Task: estimate the r²SCAN result for Cu1 Pt2 Zn1 (space group P4/mmm, no. 123).
Answer: lattice constant a 3.959 Å and lattice parameter c 3.523 Å

Q: What does r²SCAN give for Al2 C2 Nb1 Ti3 (space group P3m1, no. 156)?
A: The lattice constant a is 3.060 Å and the lattice parameter c is 13.82 Å.

Task: estimate the HSE result for Cl6 Mg1 Rb1 Rh1 (space group P312, no. 149).
Answer: lattice constant a 6.313 Å, lattice parameter c 7.451 Å, density 2.746 g/cm^3, mean nearest-neighbor separation 2.470 Å and minimum distance between any two atoms 2.345 Å

Q: What does r²SCAN give for Al1 Ir2 Sr1 Ta1 (space group I-4m2, no. 119)?
A: The lattice constant a is 4.232 Å, the lattice parameter c is 11.24 Å, the density is 11.22 g/cm^3, the mean nearest-neighbor separation is 2.714 Å and the minimum distance between any two atoms is 2.572 Å.

Task: estimate the r²SCAN result for Bi1 Li1 Na2 O4 (space group Fmmm, no. 69).
Answer: lattice constant a 6.233 Å, cell length b 6.229 Å, lattice parameter c 10.34 Å, density 5.393 g/cm^3, mean nearest-neighbor separation 2.147 Å and average bond length from Li to its 6 closest atoms 2.507 Å

Q: What does GGA-PBEsol give for In2Sn (space group C2/m)?
A: The lattice constant a is 10.36 Å, the cell length b is 4.619 Å, the lattice parameter c is 6.765 Å, the density is 7.431 g/cm^3, the mean nearest-neighbor separation is 3.259 Å and the cell angle beta (conventional cell) is 105.8 degrees.

Q: What does r²SCAN give for a tantalum dopant on a titanium site in Ga2 Ti1 Zr2 (space group C2/m, no. 12) (on 1 of 7 sublattice sites)?
A: The lattice constant a is 6.978 Å, the cell length b is 8.381 Å, the lattice parameter c is 3.923 Å, the ⟨dNN⟩ (dopant site, 4-fold coordination) is 2.594 Å and the per-atom volume change ΔV/V0 is 0.056 %.

Q: What does r²SCAN give for GaSb (space group Fm-3m)?
A: The lattice constant a is 5.737 Å, the density is 6.736 g/cm^3, the mean nearest-neighbor separation is 2.868 Å and the average bond length from Ga to its 6 closest atoms is 2.868 Å.
Measurements on GaSb (F-43m) find a density of 5.619 g/cm³ (single crystal, 293 K).

Task: estimate the GGA-PBEsol result for Cu1 Ni9 Si2 (space group P4/mmm, no. 123).
Answer: lattice constant a 3.473 Å and lattice parameter c 10.39 Å

Task: estimate the GGA-PBEsol result for CeTiGe (space group I4/mmm).
Answer: lattice constant a 3.984 Å, lattice parameter c 15.75 Å, density 6.927 g/cm^3, mean nearest-neighbor separation 2.798 Å and minimum distance between any two atoms 2.704 Å
Experiment gives it a = 4.149, c = 15.909 Å (polycrystal, X-ray powder diffraction).

Q: What does r²SCAN give for Ag1 Ge3 Sr1 (space group I4mm, no. 107)?
A: The lattice constant a is 4.566 Å and the lattice parameter c is 10.52 Å.

Task: estimate the r²SCAN result for a gallium dopant on a germanium site (site 7 of 9) in Ge9 Si1 Sn2 (space group P3m1, no. 156) (on 1 of 36 sublattice sites).
Answer: lattice constant a 4.101 Å, lattice parameter c 20.15 Å, ⟨dNN⟩ (dopant site, 4-fold coordination) 2.452 Å and per-atom volume change ΔV/V0 -0.530 %

Q: What does GGA-PBEsol give for a nickel dopant on a cobalt site (site 8 of 9) in Ag7 Co9 (space group P3m1, no. 156) (11.1% Ni-doped)?
A: The lattice constant a is 2.665 Å, the lattice parameter c is 34.62 Å, the ⟨dNN⟩ (dopant site, 12-fold coordination) is 2.615 Å and the per-atom volume change ΔV/V0 is -0.001 %.

Q: What does r²SCAN give for a sheet of Fe2Ga2S5?
A: The lattice constant a is 3.519 Å and the height difference Δz between the highest and lowest atoms is 11.25 Å.

Task: estimate the r²SCAN result for Ag1 Al1 Hf1 Pd1 (space group F-43m, no. 216).
Answer: lattice constant a 6.466 Å

Task: estimate the r2SCAN+D3(BJ) result for Ti substituting for Sc in ScBiSe3 (space group R3m) (25% Ti).
Answer: lattice constant a 3.961 Å, lattice parameter c 28.65 Å, ⟨dNN⟩ (dopant site, 6-fold coordination) 2.672 Å and per-atom volume change ΔV/V0 -1.456 %

Task: estimate the r²SCAN result for Al2 Ga5 P4 Sb3 (space group Cm, no. 8).
Answer: lattice constant a 7.049 Å, cell length b 4.070 Å and lattice parameter c 23.50 Å

Task: estimate the r²SCAN result for Pd2ZnIn (space group P4/mmm).
Answer: lattice constant a 3.054 Å and lattice parameter c 6.724 Å

Task: estimate the GGA-PBEsol result for Nb8AsP7 (space group P1).
Answer: lattice constant a 4.719 Å, cell length b 6.133 Å and lattice parameter c 9.435 Å

Q: What does r²SCAN give for Cd2 Ga1 Zr5 (space group I4/mcm, no. 140)?
A: The lattice constant a is 11.24 Å, the lattice parameter c is 5.431 Å, the density is 7.271 g/cm^3, the mean nearest-neighbor separation is 2.855 Å and the average bond length from Cd to its 10 closest atoms is 3.072 Å.

Task: estimate the r²SCAN result for Li substituting for Co in Ta2Co (space group I4/mcm) (1 in 8).
Answer: lattice constant a 6.095 Å, lattice parameter c 4.959 Å, ⟨dNN⟩ (dopant site, 10-fold coordination) 2.608 Å and per-atom volume change ΔV/V0 0.345 %

Q: What does r²SCAN give for In1 N8 Sc3 Y4 (space group R3m, no. 160)?
A: The lattice constant a is 3.348 Å and the lattice parameter c is 65.07 Å.

Task: estimate the r²SCAN result for Ag2 Au1 (space group P-62m, no. 189).
Answer: lattice constant a 8.035 Å and lattice parameter c 2.831 Å

Task: estimate the r²SCAN result for a titanium dopant on a vanadium site (site 3 of 4) in C3 Nb2 Si1 V2 (space group P3m1, no. 156) (8.33% Ti-doped).
Answer: lattice constant a 3.071 Å, lattice parameter c 22.37 Å, ⟨dNN⟩ (dopant site, 6-fold coordination) 2.152 Å and per-atom volume change ΔV/V0 0.447 %